half-Heusler ScNiSb (F-43m, no. 216) | PET-OMAD-S+D3(BJ) (machine-learned potential) | isotropic average of the lattice thermal conductivity tensor at 300 K: 15.60 W m⁻¹ K⁻¹ | average lattice thermal conductivity of the isotopically pure crystal at 300 K: 16.05 W m⁻¹ K⁻¹ [experimental value: thermal conductivity 8.1 W/(m K) (295 K, measured total)]